Simulation summary

Measurements on Li1 O1 Rb1 (Pnma) find a volume of 17.11 Å³/atom (diffraction). DFT (PBEsol) gives orthorhombic Li1 O1 Rb1 (Pnma) a V/N of 17 A^3/atom.

In experiments on Mn2V2O7 (C2/m), the volume is 12.85 Å³/atom (diffraction). r2SCAN meta-GGA gives β-Mn2V2O7 (C2/m) (remark: not the ground state) a V/N of 12 A^3/atom.

r²SCAN+rVV10 predicts that monoclinic Hf1 Ta1 Te4 (P2/m) has a V/N of 29 A^3/atom.

Experimentally, Ag2Se (P212121) has a volume of 19.86 Å³/atom (290 K, diffraction). MACE-MPA-0+D3(BJ) (machine-learned potential) predicts that orthorhombic disilver selenide has a V/N of 19 A^3/atom.

Experimentally, AgAlO2 (P63/mmc) has a volume of 11.09 Å³/atom (diffraction). DFT (PBEsol) predicts that monoclinic silver aluminium oxide (C2/m) has a V/N of 10 A^3/atom.

DFT (PBE) gives In2NSb (R3m) a V/N of 26 A^3/atom.

SevenNet-0 (machine-learned potential) gives monoclinic ordered Sn0.25Si0.75O2 (C2/m) a V/N of 9 A^3/atom.

Experiment gives CdO (Fm-3m) a volume of 12.94 Å³/atom (diffraction). DFT (PBEsol) gives monteponite (cadmium monoxide) a V/N of 13 A^3/atom.

DFT (PBE) predicts that monoclinic ordered AlP0.5Sb0.5 (Cm) has a V/N of 25 A^3/atom.

DFT-LDA gives monoclinic Al1 As4 Ga1 In2 (Pm) a V/N of 25 A^3/atom.

SevenNet-0 (machine-learned potential) predicts that orthorhombic cadmium orthosilicate (Imma) has a V/N of 12 A^3/atom.

DFT (PBEsol) predicts that orthorhombic ordered Ge0.25Si0.75 (Pmn21) has a V/N of 21 A^3/atom.

As measured, NiB (Cmcm) has a volume of 8.02 Å³/atom (diffraction). DFT (PBEsol) predicts that CrB-type nickel monoboride has a V/N of 8 A^3/atom.

DFT (PBEsol) predicts that tetragonal Ag1 Al2 Cu1 (P4mm) has a V/N of 15 A^3/atom.

DFT (PBEsol) gives Cs3Sr2PbCl9 (P-3m1) a V/N of 35 A^3/atom.

PET-MAD-S 1.6+D3(BJ) (machine-learned potential) predicts that monoclinic Cl4 I2 Li3 Na3 (P2/m) has a V/N of 22 A^3/atom.